{"compound": "HfTiN2", "space_group": "I41/amd, #141", "method": "r²SCAN", "average volume per atom [Å³/atom]": 10.7}
{"compound": "ScMgCuP2", "space_group": "P3m1, #156", "method": "r²SCAN", "average volume per atom [Å³/atom]": 17.6}
{"compound": "RbKTeO3", "space_group": "P-3, #147", "method": "r²SCAN", "average volume per atom [Å³/atom]": 21.3}
{"compound": "Ag2ZnI4", "space_group": "Pmn21", "method": "r2SCAN+rVV10", "average volume per atom [Å³/atom]": 34.8}
{"compound": "Ti3CO", "space_group": "P3m1, #156", "method": "r²SCAN", "average volume per atom [Å³/atom]": 11.6}
{"compound": "NdPt3BeB", "space_group": "P-6m2, #187", "method": "r2SCAN+rVV10", "average volume per atom [Å³/atom]": 14.8}
{"compound": "tetragonal Rb2KScF6", "measured": "volume = 18.27 Å³/atom (240 K, diffraction)", "method": "r²SCAN", "average volume per atom [Å³/atom]": 18.1}
{"compound": "NiFe2TiO6", "space_group": "R3, #146", "method": "r2SCAN+U", "average volume per atom [Å³/atom]": 10.1}
{"compound": "Na3LiTi2O6", "space_group": "C2/m, #12", "method": "r²SCAN", "average volume per atom [Å³/atom]": 10.3}
{"compound": "LiPt2Be", "space_group": "R-3m, #166", "method": "r²SCAN", "average volume per atom [Å³/atom]": 13.1}
{"compound": "ThIr", "space_group": "Pnma, #62", "method": "r²SCAN", "average volume per atom [Å³/atom]": 23.5}
{"compound": "TiTeS", "space_group": "P-3m1, #164", "method": "vdW-DF3-opt2", "average volume per atom [Å³/atom]": 22.1}
{"compound": "RbTl2BS3", "space_group": "P21", "method": "r2SCAN+rVV10", "average volume per atom [Å³/atom]": 25.9}
{"compound": "LiMoP2", "space_group": "R-3m, #166", "method": "r2SCAN+rVV10", "average volume per atom [Å³/atom]": 15.2}
{"compound": "Ni2BeSi", "space_group": "Fm-3m", "method": "r²SCAN", "average volume per atom [Å³/atom]": 9.8}
{"compound": "3R-AgScO2", "method": "HSE", "average volume per atom [Å³/atom]": 13.8}